Calculated properties

Formula	Symmetry	Functional	Result	experiment
PdZr₂S₄	No. 227	r2SCAN meta-GGA	volume 20.9 Å³ per atom	-
Rb₃H₂I₃	No. 2	r²SCAN+rVV10	electron density of states mass 0.51 m_e; effective density of conduction states at 300 K 9.1e+18 per cm³; distance to the next conduction band 0.54 eV; hole mass 2.0 m_e; hole density of states mass 3.6 m_e; effective density of valence states at 300 K 1.7e+20 per cm³	-
Cs2Th(SH)2S2	P-1	r²SCAN+rVV10	electrons per atom (filled shells, Cs 5p) 6.0; band centre from the valence band top (filled shells, Cs 5p) -7.53 eV; electrons per atom (filled shells, Th 6d) 2.2; electrons per atom (filled shells, Th 5f) 0.6; band centre from the valence band top (filled shells, Th 5f) -0.73 eV; electrons per atom (filled shells, H 1s) 0.5	-
Sc2NiIn	P4/mmm	r2SCAN meta-GGA	wavelength (dip in reflectance) 660 nm; reflectance (dip in reflectance) 40 %	-
Ca₂Ni₃CuP₄	No. 115	r2SCAN meta-GGA	states at the Fermi level 0.34 per eV per atom	-
AgF	P-6m2	r2SCAN meta-GGA	volume 14.2 Å³ per atom	AgF (Fm-3m): volume = 14.89 Å³/atom (diffraction)
AgAuBr₂	No. 12	r²SCAN+rVV10	mean Bader charge (Ag) 0.49 e; mean Bader charge (Au) 0.12 e; mean Bader charge (Br) -0.31 e	-
La₃Ir₂Zn₉	No. 71	r2SCAN meta-GGA	plasma frequency 2.97 eV; rms Fermi velocity 3.29 ×10⁵ m/s; resistivity times mean free path 20.5 ×10⁻¹⁶ Ω m²; lowest plasma frequency 2.56 eV; highest plasma frequency 3.48 eV; resistivity times mean free path along best axis 15.9 ×10⁻¹⁶ Ω m²	-
Cs₂Y₂ZrS₆	No. 12	r²SCAN+rVV10	field gradient Vzz (Zr) -0.60 ×10²¹ V/m²; field gradient's asymmetry (Zr) 0.91; quadrupole coupling size (Zr) 2.56 MHz; highest NQR line (Zr) 0.687 MHz	-
CuV2Te2O10	P-1	HSE06 hybrid DFT	theoretical least direct gap 2.99 eV; theoretical band gap with spin-orbit coupling 2.98 eV	-
HgAsP	No. 156	r²SCAN+rVV10	bulk over shear modulus 2.18; longitudinal sound speed 2.68 km/s; transverse sound speed 1.43 km/s; mean sound speed 1.59 km/s; Debye temperature 162 K; minimum lattice thermal conductivity 0.36 W/(m K)	-
Ba₃PbV₄O₁₄	No. 2	r²SCAN + SOC	valence spin splitting 0.00 meV; valence spin splitting coefficient α 0.00 eV Å; conduction spin splitting 0.00 meV; conduction spin splitting coefficient α 0.00 eV Å	-